- Ce1 Ir5 in P6/mmm, hexagonal: PBEsol V/N 17 A^3/atom [expt.: volume = 17.43 Å³/atom (diffraction)]
- Pt6 Si6 Ti1 in P6/mmm, hexagonal, pressurized to 10 GPa: CHGNet 0.3.0 (machine-learned potential) V/N 15 A^3/atom
- Co1 Fe4 Pt5 in P4/mmm, tetragonal: PBEsol V/N 13 A^3/atom
- Ba2 O6 Ru1 Ti1 in P4/mmm, tetragonal, (001)-plane biaxial strain: -1.5%: PBEsol V/N 12 A^3/atom
- In3 Pb1 in Cmmm, orthorhombic: optB86b-vdW V/N 28 A^3/atom
- tetragonal Mn3Ga: revPBE V/N 13 A^3/atom
- ordered Hf0.5Zr0.5Se2 in I-4m2, tetragonal: LAK V/N 28 A^3/atom
- ordered Ga0.5In0.25Al0.25Sb in P3m1, trigonal: PBE+D3 V/N 31 A^3/atom
- V1 W2 in Fmmm, orthorhombic, (001)-plane biaxial strain: +0.8%: RPBE V/N 16 A^3/atom
- CdHgZn2Se4 in P3m1, +1% biaxial strain in the (11-20) plane: MACE-MPA-0 (machine-learned potential) V/N 27 A^3/atom
- Hf1 O6 Sn1 Sr2 in P4/mmm, tetragonal: PET-OMAD-S (machine-learned potential) V/N 14 A^3/atom
- Cd3Zn3STe5 in Cm, -1.5% biaxial strain in the (001) plane: PBEsol V/N 29 A^3/atom
- MgCd3S2Se2 in P3m1: PBE V/N 27 A^3/atom
- full-Heusler Ni2VSn: SevenNet-l3i5 (machine-learned potential) V/N 14 A^3/atom [expt.: volume = 13.74 Å³/atom (diffraction)]
- Ge1 Si5 Ti1 W2 in I4mm, tetragonal: PET-MAD-S 1.6 (machine-learned potential) V/N 14 A^3/atom
- Co2 Fe1 Ga1 in Cmmm, orthorhombic: r2SCAN V/N 12 A^3/atom [expt.: Co2 Fe1 Ga1 (Fm-3m): volume = 11.80 Å³/atom (diffraction)]
- CsKTeCl6 in F-43m, +1.5% biaxial strain in the (111) plane: PBE V/N 33 A^3/atom
- A15 Nb3Rh: PET-OMAD-S (machine-learned potential) V/N 17 A^3/atom [expt.: volume = 16.73 Å³/atom (diffraction)]
- beta-CoGa: SCAN V/N 11 A^3/atom [expt.: volume = 11.92 Å³/atom (diffraction)]
- rutile HfO2: PBEsol V/N 12 A^3/atom [expt.: HfO2 (P21/c): volume = 11.53 Å³/atom (diffraction)]
- Al1 O3 Sc1 in R32, rhombohedral, (0001)-plane biaxial strain: +1%: PBE V/N 10 A^3/atom [expt.: unstrained Al1 O3 Sc1 (Pnma): volume = 9.30 Å³/atom (283 K, diffraction)]
- Ga1 Sb1, uniaxial [111] strain of +2%: LDA V/N 29 A^3/atom
- Ag1 Li1 Mg2 in Fm-3m, cubic, uniaxial [111] strain of -0.75%: r2SCAN V/N 18 A^3/atom
- rhombohedral AlF3: LDA (remark: doubtful: it relaxed to a cell whose proportions differ from the given one's by over 8%) V/N 10 A^3/atom [expt.: volume = 10.92 Å³/atom (diffraction)]
- C1 N2 Nb2 V1 in Immm, orthorhombic: PBEsol (remark: doubtful) V/N 10 A^3/atom
- As1 Nb1 in I41md, tetragonal, (001)-plane biaxial strain: -2.4%: PBEsol V/N 17 A^3/atom [expt.: unstrained As1 Nb1 (I41md): volume = 17.39 Å³/atom (diffraction)]
- O3 Sr1 Ti1 in Amm2, orthorhombic, pressurized to 4.5 GPa: rigid-ion Morse (force field) V/N 12 A^3/atom [expt.: O3 Sr1 Ti1 (Pm-3m) at ambient pressure: volume = 11.91 Å³/atom (diffraction)]
- ordered In0.5GaAl0.5O3 in R3, rhombohedral, R3 ordering, 50% unlike pairs: PBE V/N 10 A^3/atom
- ordered Cd0.5Hg0.5S0.5Se0.5 in R3m, rhombohedral, (0001)-plane biaxial strain: -1%: PBEsol V/N 27 A^3/atom
- Mo2 Nb1 Ti1 in Imm2, orthorhombic, (001)-plane biaxial strain: +1.6%: PBEsol V/N 16 A^3/atom
- NbReS2Se2 in P-6m2, -1.5% biaxial strain in the (0001) plane: r2SCAN+D3(BJ) V/N 19 A^3/atom
- RhPt3Al6 in P3m1: PET-OMat-S (machine-learned potential) V/N 16 A^3/atom